Calculated properties

We ran SOGGA on Mn₂Al [Fmmm, orthorhombic] and found that its volume is 11.2 Å³/atom. We ran HSE06 on MgZrPdAg [F4̄3m, cubic] and found that its density of states within about 0.2 eV of the Fermi level is 0.655 states/eV per atom and its mean Fermi velocity is 4.831 10⁵ m/s. In experiments on MgMoO4 (C2/m), the optical gap is 4.97 eV (the energy at which the edge's Urbach tails converge, from 100 to 500 K, by optical absorption, on a single crystal). We ran HSE06+D3 on a sheet of MgMoO4 [C2/c] (2 layers) and found that its calculated band gap is 4.77 eV. When Cd₂SnGeAs₄(100) surface [I4̄, tetragonal] (12.0 Å slab) is calculated with HSE06, the calculated band gap is 1.11 eV. We ran HSE06 on neutral Li_Se (3-fold site) in Cs₂Li₂ThSe₄ [C2/m, monoclinic] (periodic cell with 27 atoms) and found that its calculated widest gap near the Fermi level is 1.379 eV, its calculated gap between filled and empty levels is 0.756 eV, its net spin moment of the cell is 1 μB and its largest spin moment on one atom is 0.232 μB. We ran HSE06 on Zn substituting for Au in Lu2Au2In [P4/mbm] (1 in 12) and found that its density of states within about 0.4 eV of the Fermi level is 0.461 states/eV per atom. When In2GaPSb2 [P3m1] is calculated with r²SCAN, the lattice constant a is 4.383 Å and the lattice constant c is 10.77 Å. We ran PBEsol on Li₂SrGeS₄(100) surface [I4̄2m, tetragonal] (13.0 Å slab) and found that its surface energy is 0.47 J/m2.